formula, space group, system, theory, remark, result, observed
rutile-type iridium dioxide(001) surface, -, film 8.0 angstroms in thickness, DFT (LDA), -, surface energy per unit area 3.41 J m-2, -
HfSnS4, P-3m1, -, r2SCAN+rVV10, -, cell length a 3.642 Å; c-axis length 11.83 Å, -
LiI, Fm-3m, "Br substituting for I, 1 in 16", DFT-r2SCAN, doubtful, lattice volume change on a per-atom basis -1.745 %, -
ordered In0.5Ga0.5P0.5Sb0.5, P3m1, "neutral antisite antimony on the phosphorus sublattice, -2.4% biaxial strain in the (0001) plane of the ordered structure, 36-atom supercell", DFT-PBE, -, average outward relaxation of the first-neighbor shell around the defect 0.201 Å; maximum change in position of a host atom 0.241 Å, -
Si3CGe2(100) surface, I-4m2, film 3.6 angstroms in thickness, DFT-PBEsol, -, mean NN distance 2.087 Å; separation of the film's two opposite outermost atomic planes 5.747 Å; minimum atomic pair distance r_min 1.806 Å, -
lithium orthoantimonate, I4/mmm, -, DFT-r2SCAN, -, volume per atom 9.1 Å³/atom, "Li3SbO4 (P2/c): volume 9.49 Å³/atom (293 K, diffraction)"
Fe2CoPd, P4/mmm, "substitutional gallium on the iron site, 1 in every 16 substituted", DFT-PBEsol, -, average DOS within approximately ±0.4 eV of the Fermi level 0.816 states/eV per atom; spin polarization around the Fermi energy -53.63 %; total spin magnetic moment of the cell 57.01 Bohr magnetons; highest spin magnetic moment among all atomic sites 2.804 Bohr magnetons, -
ZrMoN2, P-6m2, "neutral antisite zirconium on the molybdenum sublattice, 36-atom supercell, referenced to the pure elements", DFT-PBEsol, -, ΔE_f -2.70 eV, -
DyAlO3, R-3c, -, DFT-PBEsol, -, volume per atom 10.1 Å³/atom, -
InGaO3(0001) surface, R-3, film 18.8 angstroms in thickness, PBE0@PBE, -, IP 7.87 eV, -
ε-FeSi-type nickel monosilicide(001) surface, -, film 8.9 angstroms in thickness, r2SCAN+rVV10, doubtful: it includes the strain energy of another functional's geometry, surface energy per unit area 1.20 J m-2, -
Y3Th, Pm-3m, -, DFT-r2SCAN, -, average DOS within approximately ±0.4 eV of the Fermi level 1.433 states/eV per atom; G_H 22.23 GPa; E_VRH 56.45 GPa; mixing energy relative to Th and Y in the Fm-3m structure 10.88 meV atom⁻¹; longitudinal sound velocity v_l (polycrystalline) 3.335 km s⁻¹, -
B1 lead(II) selenide(110) surface, -, film 8.8 angstroms in thickness, r2SCAN+rVV10, -, surface energy per unit area 0.45 J m-2, -
ordered AlTe0.5Se0.5, -, isolated sheet, DFT-PBEsol, doubtful, E_vac − E_CBM 3.74 eV, -
ordered Na0.5Li0.5AlO2, C2/m, -, WC, -, calculated lowest direct bandgap 5.566 eV, -
Ge2SiC, Pmn21, -, PET-MAD-S 1.6 (machine-learned potential), doubtful: it relaxed to a cell whose proportions differ from the given one's by over 8%, formation energy 0.26 eV/atom, -